Computed values

With HSE06, we obtain for Ca₃Si₂P₄ (#14) a computed band gap E_g of 1.53 eV.

Calculations on Tl3V5O14 (P31m) with HSE06 yield a computed band gap E_g of 2.93 eV.

Calculations on Sn₂Pt₃Mg₂ (#160) with r2SCAN yield a computed band gap E_g of 0.00 eV.

With HSE06, we obtain for PbAg₃P₇ (#11) a computed band gap E_g of 1.19 eV.

Calculations on MgCs₃F₅ (#123) with HSE06 yield a computed band gap E_g of 7.83 eV.

With HSE06, we obtain for Ca₂Cs₃I₂Cl₅ (#139) a computed band gap E_g of 5.51 eV.

Calculations on VZn₂N₃ (#36) with HSE06 yield a computed band gap E_g of 2.35 eV. As measured, VZn2N3 (alloy, P63mc) has a band gap of 2.15 eV (film, optical transmittance edge).

Calculations on BiCs₂Sb₂ (#69) with HSE06 with spin-orbit coupling yield a computed band gap E_g of 0.42 eV.

With PBEsol, we obtain for Y3Al4 (Immm) a computed band gap E_g of 0.00 eV.

With HSE06, we obtain for Cs₂Te₅ (#12) a computed band gap E_g of 1.15 eV.

Calculations on Ca₁₆N₈SF₇ (#2) with HSE06 yield a computed band gap E_g of 0.72 eV.

Calculations on BaGe₂P₂ (#105) with G0W0 with spin-orbit coupling yield a computed band gap E_g of 1.32 eV.

With an optimally tuned hybrid with spin-orbit coupling, we obtain for zinc telluride a computed band gap E_g of 2.35 eV. Experiment gives it a band gap of 2.2 eV (approximate).

Calculations on Ru₂Ba₃O₇ (#139) with r²SCAN+U yield a computed band gap E_g of 0.00 eV.

Calculations on ZrSi53 (F-43m) with HSE06 yield a computed band gap E_g of 1.20 eV.

With HSE06, we obtain for WCd7Zn8Sn16Sb32 (P-4) a computed band gap E_g of 0.40 eV.

Calculations on pyrite-type MgTe2 (Pa-3) with DD-r²SCANH with spin-orbit coupling yield a computed band gap E_g of 1.85 eV.

Calculations on AgCd2AlO4 (I-42m) with HSE06 yield a computed band gap E_g of 1.36 eV.

Calculations on ordered Sb₂Te₁.₅Se₁.₅ (#8) with HSE06 yield a computed band gap E_g of 0.35 eV. When Sb2Te1.5Se1.5 (alloy) is measured, the optical gap is 0.09 eV (optical properties).

With r2SCAN, we obtain for Y₄AsSe₃ (#139) a computed band gap E_g of 0.00 eV.

Calculations on Sb₄TeO₁₆P₃ (#8) with HSE06 yield a computed band gap E_g of 1.78 eV.

Calculations on SiAs₄Se₈ (#216) with DD-RSH-CAM with spin-orbit coupling yield a computed band gap E_g of 0.96 eV.

With DD-RSH-CAM, we obtain for SmBiS3 (Pnma) (remark: 4f levels left out) a computed band gap E_g of 2.39 eV.

With HSE06+D3, we obtain for tetraarsenic tetraselenide (#14) a computed band gap E_g of 1.50 eV. In experiments on As4Se4 (amorphous), the optical gap is 1.55 eV (298 K, photon energy where absorption coefficient is about 8 cm-1, optical transmission).